Calculated properties

C13H12Br2N4OZn [P-1] was studied in r²SCAN+rVV10, where its distance to the next valence band equals 0.02 eV.

monoclinic CsPuGeS₃ [P2₁/m, no. 11] was studied in r²SCAN+rVV10, where its hole mass (along b) equals 5.2 m_e and its hole mass (along [101]) equals 49 m_e.

Pt2ZnAl [I4/mmm] was studied in r2SCAN meta-GGA, where its volume equals 14.2 Å³ per atom.

orthorhombic TaV₄Ga₃ [Immm, no. 71] was studied in r2SCAN meta-GGA, where its nearest neighbours (V–V) equals 2.54 Å, its nearest neighbours (V–Ga) equals 2.64 Å, its nearest neighbours (Ta–V) equals 2.68 Å and its nearest neighbours (Ta–Ga) equals 2.69 Å.

Ba2Ag5Ga4 [C2/m] was studied in r2SCAN meta-GGA, where its width of hyperbolic range equals 0.00 eV and its mean interband ε2 from 800 to 2500 nm equals 33.

orthorhombic WMo₂ [Cmmm, no. 65] was studied in r2SCAN meta-GGA, where its plasma frequency equals 7.34 eV, its rms Fermi velocity equals 7.94 ×10⁵ m/s, its resistivity times mean free path equals 7.62 ×10⁻¹⁶ Ω m², its lowest plasma frequency equals 7.14 eV, its highest plasma frequency equals 7.48 eV and its resistivity times mean free path along best axis equals 7.28 ×10⁻¹⁶ Ω m².

tetragonal Ta₂Rh₉Cu [P4/mmm, no. 123] was studied in r2SCAN meta-GGA, where its electrons per atom (filled shells, Ta 5d) equals 3.7, its band centre from the Fermi level (filled shells, Ta 5d) equals -3.32 eV, its electrons per atom (filled shells, Rh 4d) equals 8.2, its band centre from the Fermi level (filled shells, Rh 4d) equals -2.92 eV, its electrons per atom (filled shells, Cu 3d) equals 9.7 and its band centre from the Fermi level (filled shells, Cu 3d) equals -2.60 eV.

Within HSE06 hybrid DFT, trigonal Sr₃CoTa₂O₉ [P-3m1, no. 164] is found to have a sizes of the largest moments within atomic spheres (Co) of 2.63 μB.

Ba2Pt2InSn3 [Cm] was studied in r2SCAN meta-GGA, where its mean interband ε2 from 800 to 2500 nm equals 24.

Within r²SCAN+rVV10, trigonal PbDyAgCl₆ [P-31c, no. 163] is found to have a mean electron mass of 0.96 electron masses.

Within r2SCAN meta-GGA, Cu3OF5 [P21] is found to have a net moment of 0.22 μB per atom.

cubic ScMgPdAu [F-43m, no. 216] was studied in r2SCAN meta-GGA, where its interband ε2 (3 eV) equals 6.1 and its interband ε2 (5 eV) equals 6.1.

monoclinic C₅H₅AgN₂O₄ [C2/c, no. 15] was studied in r²SCAN+rVV10 shifted to the HSE06 gap, where its refractive index at long wavelengths equals 1.79, its electronic permittivity equals 3.19, its refractive index at 589 nm equals 1.83, its birefringence at long wavelengths equals 0.343, its birefringence at 589 nm equals 0.381 and its Abbe number equals 27.

Within r2SCAN meta-GGA, tetragonal BaSr₄Co₂N₄ [P4/ncc, no. 130] is found to have an electron mass (in the ab plane) of 1.8 m_e and an electron mass (along c) of 1.7 m_e.

Within r2SCAN meta-GGA, LaY2Si4 [Immm] is found to have a plasma frequency of 3.11 eV, a rms Fermi velocity of 4.74 ×10⁵ m/s, a resistivity times mean free path of 27.2 ×10⁻¹⁶ Ω m², a lowest plasma frequency of 2.07 eV, a highest plasma frequency of 4.10 eV and a resistivity times mean free path along best axis of 15.2 ×10⁻¹⁶ Ω m².

triclinic (O₂)Sb(Cl₂)F₆ [P-1, no. 2] was studied in r²SCAN+rVV10, where its volume equals 16.1 Å³ per atom. As measured, it has a volume of 17.05 Å³/atom (120 K, diffraction).